First-principles data

BIr3Sb (P-1)
functional: r2SCAN+rVV10
volume: 15.6 Å³ per atom

Mg2ZrCr (P4/nmm)
functional: r2SCAN
volume: 20.2 Å³ per atom

La3Ru7 (P321)
functional: r2SCAN
volume: 19.9 Å³ per atom

N6Ta3Ti (F222)
functional: r2SCAN
volume: 11.8 Å³ per atom

Li2CuO2 (C2/m)
functional: HSE06
volume: 9.1 Å³ per atom
measured: Li2CuO2 (Immm): volume 9.62 Å³/atom (diffraction)

B6Sc2W (R-3m)
functional: r2SCAN
volume: 9.3 Å³ per atom

NaNbO3 (I-42d)
functional: r2SCAN
volume: 14.2 Å³ per atom
measured: NaNbO3 (Pbcm): volume 11.92 Å³/atom (diffraction)

N2O7Zr (R-3)
functional: r2SCAN+rVV10
volume: 13.9 Å³ per atom

Pd3InSi4 (Imm2)
functional: r2SCAN
volume: 18.3 Å³ per atom

TaMnSi2 (P21)
functional: r2SCAN
volume: 14.4 Å³ per atom

CMnRe3 (P63mc)
functional: r2SCAN
volume: 12.8 Å³ per atom

Bi2GeMg (R3m)
functional: r2SCAN+rVV10
volume: 29.2 Å³ per atom

VPdAu (C2/m)
functional: r2SCAN
volume: 15.4 Å³ per atom

CrRu3 (P63/mmc)
functional: r2SCAN
volume: 13.4 Å³ per atom

Cu3P2Ti (P4/nmm)
functional: r2SCAN+rVV10
volume: 13.2 Å³ per atom

Cu3O3Sc (P2/c), treated as non-magnetic
functional: r2SCAN
volume: 12.4 Å³ per atom

AgPt2S3 (P-3m1)
functional: r2SCAN
volume: 18.8 Å³ per atom

Mn5Hg (C2/m)
functional: r2SCAN
volume: 15.7 Å³ per atom

F2OPt (C2/m)
functional: r2SCAN+rVV10
volume: 12.3 Å³ per atom

Mo7C2 (Cmcm)
functional: r2SCAN
volume: 13.5 Å³ per atom

Be4LiP3 (I4mm)
functional: r2SCAN
volume: 14.3 Å³ per atom

Ag2NbO3 (P4/mmm)
functional: r2SCAN
volume: 15.7 Å³ per atom

GeO3Y (C2/m)
functional: r2SCAN
volume: 14.6 Å³ per atom

IrSTh2 (Cmcm)
functional: r2SCAN
volume: 23.9 Å³ per atom

InTaN (Cmc21)
functional: r2SCAN
volume: 16.1 Å³ per atom

Ac2P4Zn3 (P21/m), treated as non-magnetic
functional: r2SCAN+rVV10
volume: 22.4 Å³ per atom

C3Nb3Pd4 (Pbcm)
functional: r2SCAN
volume: 12.8 Å³ per atom

SnV3 (Cmcm)
functional: r2SCAN
volume: 15.5 Å³ per atom
measured: SnV3 (Pm-3n): volume 15.23 Å³/atom (diffraction)

CaFeMgTe3 (P21/m)
functional: r2SCAN
volume: 28.7 Å³ per atom

ScTi3O6 (Ia-3)
functional: r2SCAN
volume: 11.0 Å³ per atom

Ni3SiTa2 (P63/mmc)
functional: r2SCAN
volume: 12.8 Å³ per atom

tetragonal LiO2Y (I41/amd)
functional: r2SCAN
volume: 12.8 Å³ per atom
measured: LiO2Y (P21/c): volume 12.87 Å³/atom (diffraction)